Within SCAN, wurtzstannite Cu2S4SnZn (remark: doubtful: it includes the strain energy of another functional's geometry) is found to have an energy relative to the I-4 structure of 8.11 meV/atom. monoclinic Co2CrO6Pd3 (space group C2/m, no. 12) was studied in PBEsol, where its density of states within about 0.4 eV of the Fermi level equals 0.373 states/eV per atom, its spin polarisation near the Fermi level equals 17.51 % and its largest spin moment on one atom equals 2.160 μB. Within r²SCAN, rhombohedral LiNbS3 (space group R-3c, no. 167) (remark: doubtful: it includes the strain energy of another functional's geometry) is found to have an energy of formation of -1.0 eV/atom. When C (Fd-3m) is measured, the bulk modulus is 443 GPa (diamond). Within r²SCAN, C (space group Fd-3m) is found to have a bulk modulus of 451 GPa.